Simulation summary

compound  space group  system  measured  functional  remark  result
Ge2 Ni1 Pd1  P21/m, no. 11  at 6 GPa  -  optB88-vdW  -  volume 15.0 Å³/atom
Hf1 Se6 Sn1 Ta1  Cm, no. 8  at 4.5 GPa  -  r2SCAN+D3(BJ)  -  lattice constant a 13.28 Å; lattice constant b 3.610 Å; lattice constant c 8.632 Å; density 7.828 g/cm³; mean distance to the nearest neighbour 2.600 Å; shortest distance from Ta to its first shell of neighbours 2.547 Å
TiFe4In  F-43m  +2.4% biaxial strain in the (111) plane, other dimensions held  -  OFR2  doubtful  density of states within about 0.2 eV of the Fermi level 0.623 states/eV per atom; spin polarisation near the Fermi level 11.15 %; largest spin moment on one atom 2.006 μB
HfMnO4  P21/c  -  -  optB88-vdW  -  calculated band gap 0.78 eV
VWGe4  C2/m  -2.4% biaxial strain in the (100) plane, other dimensions held  -  SCAN  -  calculated band gap 0.00 eV
ordered Mg0.5Hg0.5S  Cm, no. 8  +1% biaxial strain in the (001) plane  -  r²SCAN  -  volume 24.4 Å³/atom
Cl1 F3 Pd1 Tl2  Amm2, no. 38  -  -  TASK  -  hole mass (harmonic mean over directions) 1.167 m_e
La2CoPtC  P4/mmm  on the lattice of La2CoAuC  -  GGA-PBEsol  -  calculated band gap 0.00 eV
Sn3 U1  Pm-3m, no. 221  -  a = 4.609 Å (L1_2 (AuCu3 type)), density 10 g/cm³ (X-ray diffraction)  GGA-PBEsol  not the ground state  lattice constant a 4.542 Å; density 10.53 g/cm³; mean distance to the nearest neighbour 3.212 Å
Mn1 Re1 V6  Cmmm, no. 65  -  -  PET-OMat-S (machine-learned potential)  -  volume 13.2 Å³/atom
Ge7 La4 Ni6 Rh2 Si1  I-42m, no. 121  -  -  GGA-PBEsol  -  density of states within about 0.4 eV of the Fermi level 0.609 states/eV per atom; shear modulus (Hill average) 52.40 GPa; Young's modulus (Hill average) 138.7 GPa; elastic constant C11 166.1 GPa; elastic constant C12 112.8 GPa; elastic constant C13 109.5 GPa
Co7 Ni2 Pt1  P3m1, no. 156  -  -  MVS  -  density of states within about 0.2 eV of the Fermi level 0.772 states/eV per atom; spin polarisation near the Fermi level -67.12 %; largest spin moment on one atom 1.971 μB
C24H15F6O8NS8  P-1, no. 2  -  -  r2SCAN+rVV10  -  volume 10.3 Å³/atom
H1 K1 P1  P1, no. 1  +1.5% uniaxial strain along [100]  -  HSE  doubtful  hole mass (harmonic mean over directions) 2.144 m_e
Ti6NiAl  Pm-3  -1% biaxial strain in the (001) plane  -  optPBE-vdW  -  density of states within about 0.2 eV of the Fermi level 1.423 states/eV per atom; energy relative to the unstrained cell 2.267 meV/atom; mean in-plane stress, positive in tension -2.066 GPa
Ge1 S7 Se3 Ti4  P3m1, no. 156  -  -  rev-vdW-DF2  -  density of states within about 0.4 eV of the Fermi level 0.282 states/eV per atom
K2 O6 Po1 Ti1  Fm-3m, no. 225  -  -  GGA-PBEsol  -  longitudinal speed of sound in a polycrystal 7.050 km/s; transverse speed of sound in a polycrystal 4.244 km/s; elastic Debye temperature 596.7 K
Al1 Mg6 Zn1  Cmmm, no. 65  Cmmm order  -  MACE-MPA-0 (machine-learned potential)  -  bulk modulus 45 GPa
Hf2 Te6 V1  C2/m, no. 12  -  -  HSE06+D3(BJ)  -  volume 27.6 Å³/atom
Cu1 Mn1 Rb1 Te2  I-4m2, no. 119  +2.4% uniaxial strain along [001], other dimensions held  -  HSE  -  net moment 1.00 μB/atom
Ca3Mn2CoRu3P6  F222  -  -  r²SCAN  doubtful: it includes the strain energy of another functional's geometry  energy of formation -0.85 eV/atom
Si1 V5  Cmmm, no. 65  +2% biaxial strain in the (001) plane, other dimensions held  -  GGA-PBEsol  -  density of states within about 0.2 eV of the Fermi level 0.973 states/eV per atom; energy relative to the unstrained cell 13.41 meV/atom; mean in-plane stress, positive in tension 8.431 GPa
Ir1 Ta1  Pnma, no. 62  -  Ir1 Ta1 (Pmma): volume 15.47 Å³/atom (diffraction)  r2SCAN+rVV10  -  volume 16.1 Å³/atom
Ag1 Cs2 F6 Sb1  Fm-3m, no. 225  -  -  r²SCAN  -  volume 19.7 Å³/atom
C4H6Cl10Ge4  P-1, no. 2  -  -  r2SCAN+D3(BJ)  -  volume 19.4 Å³/atom
Cu4 N12 O1 Sb6  I-43m, no. 217  -  -  r2SCAN+D4  -  calculated band gap 0.00 eV
Co3 Ni4  I4/mmm, no. 139  at 4 GPa  -  MEAM (force field)  -  volume 10.8 Å³/atom
Bi2 Fe1 O6 Sc1  R-3, no. 148  -  -  r²SCAN  -  hole mass (harmonic mean over directions) 1.593 m_e; largest spin moment on one atom 4.119 μB
Y4V3GaO12  P-1  -  -  GGA-PBEsol  -  density of states within about 0.4 eV of the Fermi level 0.390 states/eV per atom; spin polarisation near the Fermi level 99.27 %; largest spin moment on one atom 1.775 μB
KCoGaF6  P312  -  -  GGA-PBEsol  -  largest spin moment on one atom 2.611 μB
B2 TiNi  Pm-3m, no. 221  -  formation enthalpy -68 kJ/mol, or -0.35 eV/atom (B2)  RPA@r2SCAN  -  energy of formation -0.33 eV/atom
Be5 Hg2 S7  I-4m2, no. 119  -  -  GGA-PBEsol  -  mean electron mass 0.31 m_e